DFT results

K5CuSe3 (P-62m), -1.5% biaxial strain in the (0001) plane | DFT (PBEsol) | volume: 34 Å³ per atom
Bi$_2$Te$_2$S (R$\bar{3}$m), +3.6% biaxial strain parallel to (0001) | PBE+D3(BJ) | volume: 31 Å³ per atom; vs expt.: unstrained Bi2Te2S (R-3m): volume = 32.29 Å³/atom (diffraction)
WSeS (tungsten sulfoselenide) (P$\bar{6}$m2) | GFN1-xTB (tight binding) | electron effective mass: 0.82 electron masses
TiAg (P4/nmm) | DFT (PBEsol) | density of states within about 0.2 eV of the Fermi level: 0.564 states/eV per atom | mean Fermi velocity: 4.146 10⁵ m/s